First-principles data

calcium metaniobate (CaNb2O6) [C2/m, monoclinic], -0.5% biaxial strain in the (001) plane by vdW-DF -> ΔE vs. the undeformed cell 0.426 meV per atom, average in-plane stress (tensile positive) -0.945 GPa
LiMgPtSb [F-43m] by HSE -> N(E) within ~0.2 eV of E_F 0.077 states/eV per atom
P4Te3 [R-3m] by mTASK -> N(E) within ~0.2 eV of E_F 0.149 states/eV per atom
Mg2CdZnS4 [I-42m, tetragonal] by HSE -> formation energy from the elements -1.2 eV/atom
RhNi7 [Fm-3m, cubic] by HSE -> compression modulus 166 GPa
Ti2N [P63/mmc] by HSE12s+SOC -> lowest q = 0 optical phonon frequency ν_opt (minus sign if imaginary) -63.43 1/cm
cadmium pyrophosphate (Cd2P2O7) [C2/m, monoclinic] by r²SCAN -> average volume per atom 12 Å³/atom; vs measured: Cd2P2O7 (P-1): volume = 12.12 Å³/atom (292 K, diffraction)
Ga2Al2PSb3 [Cm, monoclinic] by GGA-PBEsol -> harmonic mean of the directional hole effective masses 0.135 m0
Be2Sn2P3As [C2, monoclinic], -2.4% biaxial strain in the (001) plane by GGA-PBEsol -> ΔE vs. the undeformed cell 11.13 meV per atom, average in-plane stress (tensile positive) -3.781 GPa
LaAl2Si2 [P-3m1], +3% biaxial strain in the (0001) plane, other dimensions held by PBEsol+D3 -> computed E_g 0.0 eV
Ti4GaSnN2 [P-6m2, hexagonal], on the lattice of Zr4GaSnN2 by WC -> N(E) within ~0.2 eV of E_F 0.721 states/eV per atom
Zr2InC [R3m, rhombohedral] by r²SCAN -> N(E) within ~0.2 eV of E_F 0.255 states/eV per atom, mean carrier speed at the Fermi energy 5.923 10⁵ m/s
1T-palladium diselenide [P-3m1, trigonal], -2% uniaxial strain along [0001] by MACE-MPA-0 (machine-learned potential) -> lowest q = 0 optical phonon frequency ν_opt (minus sign if imaginary) 96.34 1/cm
Ta3NbW2Cu2 [Pmm2, orthorhombic] by PET-OMat-S (machine-learned potential) (remark: without LO-TO splitting) -> highest optical phonon frequency at Γ 223 1/cm
Y3RhGa3Si2 [P-62m, hexagonal] by SevenNet-0 (machine-learned potential) -> average volume per atom 19 Å³/atom
CaLuSeS [R3m, rhombohedral] by BLYP -> formation energy from the elements -1.9 eV/atom
Co3CuAl4 [P4/mmm, tetragonal] by r²SCAN -> lowest q = 0 optical phonon frequency ν_opt (minus sign if imaginary) 122.8 1/cm
BaSr3Au4Sn2 [C2, monoclinic] by r²SCAN -> N(E) within ~0.4 eV of E_F 0.310 states/eV per atom, largest normal-mode wavenumber at the simulation cell's Brillouin-zone center 132.3 1/cm, mixing energy relative to Ba2Au2Sn and Sr2Au2Sn in the Immm structure 6.964 meV per atom
rubidium iodate (RbIO3) [R3m, rhombohedral] by r²SCAN (remark: without LO-TO splitting) -> highest optical phonon frequency at Γ 755 1/cm
Na2HfSeO6 [R-3, rhombohedral], on the lattice of Na2HfTeO6 by HSE -> computed E_g 3.2 eV
In2Al2P3As [R3m], +3% biaxial strain in the (0001) plane by GGA-PBEsol -> lowest q = 0 optical phonon frequency ν_opt (minus sign if imaginary) 41.17 1/cm
Pt3Sn2Pb [R32, rhombohedral] by GGA-PBEsol -> compression modulus 134 GPa
VTeSe [P2/m] by HSE06+D3(BJ) -> magnetic moment 0.4 Bohr magnetons per atom
silver cyanide (AgCN) [P6mm, hexagonal] by optB88-vdW -> single-crystal elastic constant C44 -1.68 GPa